DFT results

We ran DFT (r2SCAN) on Mg5In6 [P-1] and found that its spectral width of the hyperbolic regime is 0.00 eV and its interband ε2 averaged over 800–2500 nm is 31.

When 4H-Cu [P63/mmc] is calculated with DFT (r2SCAN), the stiffness coefficient c11 is 246 GPa, the stiffness coefficient c12 is 143 GPa, the stiffness coefficient c13 is 101 GPa, the stiffness coefficient c33 is 286 GPa and the stiffness coefficient c44 is 46.1 GPa.

When La2ScZrSb4 [P2/m] is calculated with r²SCAN+rVV10, the ΔHf is -1.22 eV per atom.

Measurements on IrGa (Pm-3m) find a formation enthalpy of -86.6 kJ/mol (give or take 0.019, by direct synthesis calorimetry). When IrGa [C2/m] is calculated with DFT (r2SCAN), the ΔHf is -0.44 eV per atom.

We ran DFT (r2SCAN) on LaMg2MnN4 [Pmn2_1] and found that its Weiss constant θ is 26 K.

When BaAcNpO6 [P-31c] is calculated with r²SCAN shifted to the HSE06 gap, the photon energy at which the direct absorption coefficient reaches 1 μm⁻¹ is 3.34 eV, the calculated absorption edge offset above Eg is 0.25 eV, the photon energy at which the direct absorption coefficient reaches 10 μm⁻¹ is 4.25 eV, the 589 nm absorption coefficient due to k-conserving transitions is 0.00 per μm and the photovoltaic efficiency limit of a 0.5 μm film from direct optical transitions is 1.9 %.

When KCaBiBr6 [P-31c] is calculated with r²SCAN+rVV10, the E_above_hull is 13 meV atom⁻¹, the atomisation energy per atom is 3.20 eV per atom, the density is 3.93 g cm⁻³ and the formation energy with SOC is -1.533 eV per atom.

We ran r²SCAN + SOC on GaAlVF6 [P312] and found that its anisotropy constant K is 0.047 MJ/m³, its E_MAE is 0.039 meV per magnetic atom and its spin magnetisation is 0.26 T.

We ran DFT (r2SCAN) on cubic double perovskite barium yttrium niobate and found that its ratio of bulk to shear moduli (K/G) is 1.75, its longitudinal wave velocity is 6.57 km/s, its shear sound velocity is 3.74 km/s, its average speed of sound is 4.16 km/s, its Debye temperature TD is 501 K and its κph,min is 1.3 W/(m K).

When HgCl2·H2O [Cmc2_1] is calculated with r²SCAN+rVV10, the calculated smallest direct gap including spin–orbit coupling (SOC) is 2.36 eV.

When DyY3N4 [Pm-3m] is calculated with hybrid DFT (HSE06) (remark: 4f levels left out), the calculated minimum vertical gap between the valence and conduction bands is 1.03 eV.

We ran DFT (r2SCAN) on KPN2 [I-42d] and found that its splitting of the top two valence bands is 0.00 eV.

We ran DFT (r2SCAN) on La3Rh2Zn9 [Immm] and found that its imaginary part of the interband dielectric function at 3 eV is 10 and its imaginary part of the interband dielectric function at 5 eV is 6.5.

When Ca3Rh2H12 [P-3m1] is calculated with DFT (r2SCAN), the ΔHf is -0.59 eV per atom.

When tantalum(IV) selenide (TaSe2) [Pm] is calculated with r²SCAN+rVV10, the ΔHf is -0.94 eV per atom.

We ran DFT (r2SCAN) on Ca2Pt4CuGe3 [P-4m2] and found that its R(450 nm) is 44 %, its R(550 nm) is 55 %, its R(633 nm) is 60 % and its R(650 nm) is 62 %.